DFT results

* Pb2Nb2O3(SeO3)4 (C2/c), on the r2SCAN structure: evGW0 calculated least direct gap 4.96 eV
* Hf2InC MAX phase (P63/mmc): vdW-DF3-opt2 volume 17 Å³/atom
* zinc-blende GaAs (F-43m): PBE0 (remark: without LO-TO splitting) top optical phonon 270 cm-1; vs lab value: highest zone-centre phonon = 268.2 cm⁻¹ (far-infrared ellipsometry)
* Tl3VS4 (thallium vanadium sulfide) (I-43m, no. 217): LAK energy of formation -0.8 eV/atom
* InSb2S4Cl (C2/m, no. 12), geometry optimized at the r²SCAN+rVV10 level: G₀W₀@HSE06 calculated least direct gap 2.57 eV; vs lab value: band gap = 1.8 eV (UV-vis diffuse reflectance)
* K2SiO3 (P21/c): r2SCAN+D4 energy of formation -2.6 eV/atom; vs lab value: K2SiO3 (phase not stated): formation enthalpy = -1548.1 kJ/mol (single crystal, 298.15 K, HF solution calorimetry)
* Pr3Ga3Ge2O10S3 (P-62c, no. 190): DFT (LDA) (remark: 4f levels left out) calculated band gap 3.1 eV
* PbVO2(SeO3)F (Pbca, no. 61): revPBE+D3 calculated band gap 2.7 eV; vs lab value: PbVO2(SeO3)F (orthorhombic): band gap = 2.69 eV
* Magnéli phase tetratitanium heptoxide, structure from r2SCAN with a Hubbard U correction: CAM-B3LYP calculated least direct gap 4.40 eV
* rhombohedral Bi2Te3 (R-3m), on the r2SCAN+rVV10 structure: TASK calculated band gap 1.1 eV; vs lab value: band gap = 0.13 eV (rhombohedral tetradymite, earlier experiments)
* YAG (Y3Al5O12) (Ia-3d): r2SCAN+D4 calculated least direct gap 5.11 eV; vs lab value: optical gap = 6.9 eV (295 K, host exciton peak)
* Hf3Ge2 (P4/mbm, no. 127): r2SCAN+D3 volume 18 Å³/atom